Simulation summary

| crystal | space group | case | method | remark | result | experiment |
|---|---|---|---|---|---|---|
| WFeCo4 | F-43m | - | r2SCAN meta-GGA | - | total magnetic moment per atom 1.33 μB per atom | - |
| Sr2CdNBi | P4/mmm | - | PET-MAD-S 1.6 (machine-learned potential) | - | second-order elastic constant C44 46.53 GPa; ω_max(Γ) of the simulation cell 410.4 cm^-1; VRH Poisson's ratio 0.220; polycrystalline P-wave velocity 3.892 km/s; shear sound speed (polycrystalline) 2.333 km/s; θ_D^el 261.2 K | - |
| Lu₂BiO₂ | I4/mmm, no. 139 | - | MACE-MPA-0 (machine-learned potential) | - | second-order elastic constant C44 19.36 GPa; ω_max(Γ) of the simulation cell 512.7 cm^-1; VRH Poisson's ratio 0.318; polycrystalline P-wave velocity 3.389 km/s; shear sound speed (polycrystalline) 1.752 km/s; θ_D^el 219.0 K | - |
| InSb2Se | - | sheet, two layers, parallel, Sb over Se | HSE03 | doubtful | WF 5.34 eV | - |
| MoAl₅ | P6₃22, no. 182 | - | mBEEF | - | V/N 15.0 A^3/atom | volume = 15.43 Å³/atom (diffraction) |
| HfRuGe | P6̄m2, no. 187 | - | r2SCAN meta-GGA | - | DOS near E_F (about ±0.4 eV) 0.599 states/eV per atom | - |
| Cd₂SiGeN₄ | I4̄, no. 82 | 3 + 3 superlattice | TM | - | hole conductivity effective mass (directional harmonic mean) 1.053 m_0 | - |
| K₆OSeS | P3m1, no. 156 | 1 + 1 superlattice | HSE06+BSE | - | optical transition energy (median) 5.220 eV | - |